Calculated properties

La$_{2}$ScAlO$_{6}$ (space group P4/mmm) / PBEsol / electron effective mass: 0.57 electron masses
Mn$_{3}$NiCu$_{2}$Al$_{6}$ (space group P2/m) / PBEsol (remark: doubtful: it includes the strain energy of another functional's geometry) / formation energy: -0.3 eV per atom
BaSn$_{5}$ (space group P6/mmm) / PBE (remark: doubtful) / density of states within about 0.2 eV of the Fermi level: 0.582 states/eV per atom
CdFe$_{2}$O$_{4}$ (space group I4$_{1}$/amd), (001) plane strained biaxially by +1% / MACE-MPA-0 (machine-learned potential) / volume: 12 Å³ per atom
Cu$_{4}$In$_{3}$GaO$_{8}$ (space group C2/m) / PBEsol / electron effective mass: 0.47 electron masses
HfTiZr$_{2}$O$_{8}$ (space group P$\bar{1}$) / r2SCAN / volume: 12 Å³ per atom
Hg$_{3}$S$_{2}$Se (space group P3m1), at a pressure of 2 GPa / LDA (remark: without LO-TO splitting) / highest zone-center phonon: 293 cm⁻¹
4H-SiC (space group P6$_{3}$mc), (0001) plane strained biaxially by +2.4% / HSE06@PBE / calculated band gap: 3.0 eV; vs expt.: unstrained SiC (4H, P63mc): band gap 3.2 eV (scanning tunnelling spectroscopy)
ScInAl2O6 (space group P-3m1) / TPSS / calculated band gap: 3.1 eV
GaIn3N4 (space group Pm), +2% biaxial strain in the (001) plane, other dimensions held / PET-MAD-S 1.6 (machine-learned potential) / energy relative to the unstrained cell: 11.73 meV/atom / mean in-plane stress, positive in tension: 6.248 GPa
TiS (space group P63/mmc), +1.5% biaxial strain in the (0001) plane / PET-OMAD-S (machine-learned potential) / energy relative to the unstrained cell: 3.809 meV/atom / mean in-plane stress, positive in tension: 2.719 GPa
Ga3PSb2 (space group P3m1), at 4.5 GPa / r²SCAN+D3(BJ) / volume: 24 Å³ per atom
wolframite NiWO$_{4}$, -3.6% strain applied along the [001] axis / r2SCAN (remark: doubtful) / hole mass (harmonic mean over directions): 1.043 m_e
InCrBr$_{3}$ (space group P2$_{1}$/c), (001) plane strained biaxially by -0.5% / rev-vdW-DF2 / volume: 28 Å³ per atom
GaCN$_{2}$ (space group P6$_{3}$/mmc) / PBEsol / calculated band gap: 0.0 eV
MnFe2Co (space group P2/m), +1% biaxial strain in the (001) plane / PBE / lattice constant a: 2.484 Å / lattice constant b: 4.041 Å / lattice constant c: 4.662 Å / density: 8.125 g/cm³ / mean distance to the nearest neighbour: 2.434 Å / shortest distance from Fe to its first shell of neighbours: 2.425 Å
W$_{2}$NCl$_{8}$ (space group P$\bar{1}$), (001)-plane biaxial strain: +2%, cell clamped out of plane / PBE (remark: doubtful) / density of states within about 0.4 eV of the Fermi level: 0.416 states/eV per atom
LaH$_{3}$ (space group Fm$\bar{3}$m), -1% strain applied along the [110] axis / PBE (remark: doubtful) / density of states within about 0.2 eV of the Fermi level: 0.023 states/eV per atom
In2Ga2Se3Te (space group P3m1) / PET-OMAD-S+D3(BJ) (machine-learned potential) / elastic constant C44: 12.37 GPa
wurtzite ZnS (space group P6$_{3}$mc), -2.4% strain applied along the [11$\bar{2}$0] axis / PBE / hole mass (harmonic mean over directions): 0.450 m_e; vs expt.: unstrained ZnS (P63mc): hole mass 0.49 m_e (in the basal plane, top)
InGaZnO$_{4}$ (space group R3m) / BLYP / hole mass (harmonic mean over directions): 0.935 m_e
body-centered cubic Ta / PBEsol / volume: 18 Å³ per atom; vs expt.: volume 18.01 Å³/atom (diffraction)
ordered MgS$_{0.5}$Te$_{0.5}$ (space group P3m1) / SevenNet-0 (machine-learned potential) / bulk modulus: 42 GPa
ReMoO$_{6}$ (space group P4mm) / rSCAN / density of states within about 0.2 eV of the Fermi level: 0.167 states/eV per atom
ordered Sn$_{0.25}$Si$_{0.25}$Ge$_{0.5}$ (space group P3m1), (0001)-plane biaxial strain: +3%, cell clamped out of plane / PBE (remark: without LO-TO splitting) / highest zone-center phonon: 328 cm⁻¹
SnO$_{2}$, atomically thin sheet, uniaxial strain ε$_{yy}$ = +2%, y in-plane and ⊥ shortest lattice vector / vdW-DF2 / energy relative to the unstrained cell: 3.708 meV/atom / uniaxial stress, positive in tension: 1.845 N/m
Sn$_{2}$Sb$_{2}$O$_{5}$ (space group P$\bar{3}$m1), cell parameters taken from Ge$_{2}$Sb$_{2}$O$_{5}$ / rVV10 / mean distance to the nearest neighbour: 2.359 Å / mean distance from the Sn site to its 6 nearest neighbours: 2.494 Å
GeSiO4 (space group I-4), -1% uniaxial strain along [100] / PBEsol (remark: doubtful) / hole mass (harmonic mean over directions): 5.071 m_e
ScAlBN$_{3}$ (space group P3m1) / MACE-MPA-0 (machine-learned potential) / lowest optical phonon at the zone centre (negative if imaginary): -114.8 cm⁻¹
ordered Ba$_{0.8}$Ca$_{0.2}$O (space group I4/mmm), (100) plane strained biaxially by -0.8% / PBE / volume: 21 Å³ per atom
ThRu$_{2}$Ga$_{2}$ (space group I4/mmm) / MS2 / density of states within about 0.2 eV of the Fermi level: 0.416 states/eV per atom
Ru$_{2}$PdPtSi$_{2}$ (space group P$\bar{6}$m2) / PBE / density of states within about 0.2 eV of the Fermi level: 0.661 states/eV per atom